First-principles data

* TiCs₂Se₂S (P1̄, no. 2): r2SCAN+rVV10 VB1–VB2 splitting 0.03 eV
* BeErRbF₆ (P2₁/m, no. 11): DFT (r2SCAN) electron band mass 0.60 m0
* Ga₈NiZr₂ (P4/mmm, no. 123): DFT (r2SCAN) reflectivity for light of wavelength 450 nm 56 %, reflectivity for light of wavelength 550 nm 56 %, reflectivity for light of wavelength 633 nm 56 %, reflectivity for light of wavelength 650 nm 57 %
* Na₂MgPO₄F (Pbcn, no. 60): DFT (r2SCAN) calculated energy band gap 5.7 eV
* C₁₄H₂₈CoN₂O₁₆P₄ (P1̄, no. 2): r2SCAN+rVV10 mean atoms-in-molecules (AIM) basin volume for N 12.6 Å3, mean atoms-in-molecules (AIM) basin volume for H 4.2 Å3, mean atoms-in-molecules (AIM) basin volume for Co 9.2 Å3, mean atoms-in-molecules (AIM) basin volume for C 10.8 Å3, mean atoms-in-molecules (AIM) basin volume for P 2.9 Å3, mean atoms-in-molecules (AIM) basin volume for O 16.8 Å3
* La₅Ge₃C (P6₃/mcm, no. 193): DFT (r2SCAN) ωp 1.43 eV, root-mean-square Fermi velocity 1.41 ×10⁵ m/s, ρλ 37.7 ×10⁻¹⁶ Ω m², lowest plasma frequency ωp 1.03 eV, largest principal plasma frequency 2.00 eV, ρλ product along the best axis 20.0 ×10⁻¹⁶ Ω m²
* MgH₂F₄ (Fddd, no. 70): DFT (r2SCAN) hole effective mass along the b axis 4.2 m0, hole mass along the a-axis 7.1 m0, hole effective mass along [001] 12 m0
* CoMn₂Ge (P4/mmm, no. 123): DFT (r2SCAN) magnetic moment per atom 2.2 μB/atom [experiment: CoMn2Ge (F-43m): saturation moment per atom 0.7475 μB (polycrystal, 5 K, SQUID)]
* TaMg₂La₃O₉ (P2₁/c, no. 14): DFT (r2SCAN) electron mass parallel to the b-axis 2.3 m0, electron m* (∥ a) 18 m0
* PdSr (P6₃/mmc, no. 194): DFT (r2SCAN) calculated energy band gap 0.0 eV
* MoWTeSe₂S (P3m1, no. 156): hybrid DFT (HSE06) calculated SOC-corrected band gap 0.00 eV
* Mo₄V₅Ti₂ (C2/m, no. 12): DFT (r2SCAN) imaginary dielectric function ε2 (interband only) at 0.5 eV 116, imaginary dielectric function ε2 (interband only) at 0.75 eV 63, imaginary dielectric function ε2 (interband only) at 1 eV 42, imaginary dielectric function ε2 (interband only) at 1.25 eV 34, imaginary dielectric function ε2 (interband only) at 1.5 eV 30, imaginary dielectric function ε2 (interband only) at 2 eV 28
* Bi₃Pd₁₂Ni (P4/mmm, no. 123): DFT (r2SCAN) magnetic moment per atom 0.0 μB/atom
* Cu₃LiK₄F₁₂ (Im3̄m, no. 229): DFT (r2SCAN) magnitude of the Li quadrupole coupling constant 0.065 MHz, highest NQR transition frequency for Li 0.033 MHz, electric field gradient Vzz at Cu -15.9 ×10²¹ V/m², asymmetry parameter η of the Cu EFG tensor 0.57, magnitude of the Cu quadrupole coupling constant 84.4 MHz, highest NQR transition frequency for Cu 44.4 MHz
* BiHgEuK (F4̄3m, no. 216): r2SCAN+rVV10 ⟨q_Bader⟩(K) 0.70 e, ⟨q_Bader⟩(Eu) 1.28 e, ⟨q_Bader⟩(Hg) -0.55 e, ⟨q_Bader⟩(Bi) -1.44 e
* AgBaAsS₃ (C2/m, no. 12): r2SCAN+rVV10 electric field gradient Vzz at Ag -11.4 ×10²¹ V/m², asymmetry parameter η of the Ag EFG tensor 0.77, electric field gradient Vzz at Ba -7.67 ×10²¹ V/m², asymmetry parameter η of the Ba EFG tensor 0.25, magnitude of the Ba quadrupole coupling constant 43.8 MHz, highest NQR transition frequency for Ba 22.1 MHz
* Au₂SrSi₂ (I4/mmm, no. 139): DFT (r2SCAN) shear modulus 44.9 GPa, tensile modulus 116 GPa, Poisson's ratio (μ) 0.30, density ρ 9.00 g/cc, inverse volume compressibility 94.8 GPa, A^U 0.47
* LaSrSi₃ (Cmcm, no. 63): DFT (r2SCAN) ΔHf -0.6 eV atom⁻¹
* BaZnC₂N₄ (Pbca, no. 61): DFT (r2SCAN) electron mass parallel to the b-axis 0.96 m0, electron m* (∥ a) 1.2 m0, me* along c 1.2 m0
* Mo₁₄TiZr (Cmmm, no. 65): DFT (r2SCAN) ratio of absorption cross-section to particle volume for a small sphere suspended in water at wavelengths of 400 to 700 nm 9.8 μm²/μm³, ratio of absorption cross-section to particle volume for a small sphere suspended in water at wavelengths of 700 to 1350 nm 3.6 μm²/μm³
* Nb2SeS3 (P3m1): hybrid DFT (HSE06) size of the largest magnetic moment inside any niobium atomic sphere 0.52 μ_B
* Zn₂Sc₃ (P4/mmm, no. 123): DFT (r2SCAN) ΔHf -0.3 eV atom⁻¹
* AlAuSc₂C (P4/mmm, no. 123): DFT (r2SCAN) real part of the relative permittivity at 633 nm -1.2, imaginary part of the dielectric function at 633 nm 13
* Ba2PdH4 (Pnma): DFT (r2SCAN) E_hull 0.0 meV per atom, cohesive energy per atom 3.13 eV atom⁻¹, density ρ 5.40 g/cc